Within PET-OMat-S (machine-learned potential), Y3Sc2AlN6 (space group P3m1) is found to have an E_f of -1.64 eV per atom. Within PET-OMAD-S (machine-learned potential), CuGa3As2Se2 (space group P-4m2) is found to have a bulk elastic modulus of 65 GPa. Within PBEsol, B2PAs (space group P-4m2, no. 115) is found to have a theoretical Eg of 0.91 eV. HfPtS4 (space group P-3m1) (+2% biaxial strain in the (0001) plane) was studied in rVV10, where its energy relative to the unstrained structure equals 9.085 meV/atom and its ⟨σ∥⟩ (tension positive) equals 3.420 GPa. hexagonal Gd2O3 (space group P-3m1) (-2.4% biaxial strain in the (10-10) plane) was studied in PBEsol (remark: without LO-TO splitting), where its maximum zone-center phonon frequency (no LO-TO splitting) equals 482 cm⁻¹. Measurements on unstrained Gd2O3 (Ia-3) find a highest zone-centre phonon of 569 cm⁻¹ (powder, Raman). Na2ZnSiSe4 (space group I-4, no. 82) was studied in PBEsol, where its E_f equals -0.78 eV per atom. Within PBEsol, alpha-Bi (+3% [1-100] uniaxial strain) (remark: doubtful: it relaxed to a cell whose proportions differ from the given one's by over 8%; without LO-TO splitting) is found to have a maximum zone-center phonon frequency (no LO-TO splitting) of 96 cm⁻¹. Experiment gives unstrained Bi (rhombohedral, R-3m) a highest zone-centre phonon of 100 cm⁻¹ (inelastic neutron scattering). Within rVV10, PbGeS2Se2 (space group C2/m, no. 12) is found to have a mean distance d_avg of the 6 nearest atoms from the Pb site of 2.854 angstrom. Si (space group C2/m) (+1.5% biaxial strain in the (001) plane) was studied in r2SCAN, where its volume per atom equals 21.3 Å³/atom. Experiment gives unstrained Si (Fd-3m) a volume of 20.02 Å³/atom (298 K, diffraction). Within HSE06, Na3SeF (space group Pm-3m, no. 221) is found to have a volume per atom of 18.3 Å³/atom. Within r2SCAN, Ag2CdSiSe2Te2 (space group C2, no. 5) is found to have an E_f of -0.32 eV per atom. Ca4PCl5 (space group C2/m) (-2% uniaxial strain along [100]) was studied in WC, where its theoretical minimum direct band gap equals 1.956 eV. MgBeZn2Te4 (space group R3m, no. 160) (-1.6% biaxial strain parallel to (10-10)) was studied in HSE06, where its theoretical minimum direct band gap equals 2.614 eV, its energy relative to the unstrained structure equals 4.158 meV/atom and its ⟨σ∥⟩ (tension positive) equals -1.484 GPa. Within PBEsol, NbWRu6Si4 (space group I4/mmm, no. 139) (-0.5% [001] uniaxial strain) is found to have an average lateral strain of 0.155 %. YLiSSe (space group Cmm2) was studied in r2SCAN, where its E_f equals -2.02 eV per atom. Within r2SCAN+SOC, Cu2NiSiO4 (space group P2/m, no. 10) is found to have a magnetic moment per atom of 0.25 μ_B/atom. Within rVV10, PdPbS4 (space group C2/m, no. 12) is found to have a near-Fermi-level density of states (DOS, window half-width ≈ 0.2 eV) of 0.076 states/eV per atom, an isotropic shear modulus μ (Hill approximation) of 19.37 GPa, an isotropic Young's modulus in the Voigt–Reuss–Hill (VRH) scheme of 51.22 GPa and a polycrystalline Poisson's ratio ν (Hill average) of 0.322. Within PBEsol, YCu3Ga2 (space group Cmmm, no. 65) is found to have an E_f of -0.42 eV per atom. MoP2 (space group Cmc21, no. 36) (-2% biaxial strain parallel to (100)) was studied in r2SCAN (remark: without LO-TO splitting), where its maximum zone-center phonon frequency (no LO-TO splitting) equals 565 cm⁻¹. Within HSEsol, Rb2Cu2HfS4 (space group C222) (+3% uniaxial strain along [001], other dimensions held) (remark: doubtful: the k-points may have missed a band edge, or a crossing of bands) is found to have a theoretical Eg of 3.23 eV. Within rev-vdW-DF2, Nb4ZnSnC2 (space group P-6m2) is found to have a near-Fermi-level density of states (DOS, window half-width ≈ 0.2 eV) of 0.493 states/eV per atom. Si4GeSn3 (space group R3m) (+2% biaxial strain in the (0001) plane) was studied in HSE06 (remark: doubtful), where its energy relative to the unstrained structure equals 8.276 meV/atom. ordered Cs0.5K0.5HCl2 (space group I422, no. 97) was studied in SevenNet-0+D3(BJ) (machine-learned potential), where its E_f equals -1.42 eV per atom. WCo2Cu (space group I4/mmm, no. 139) was studied in HSE06 (remark: doubtful: a missing or small moment may come from starting with too little spin, or none), where its volume per atom equals 11.6 Å³/atom.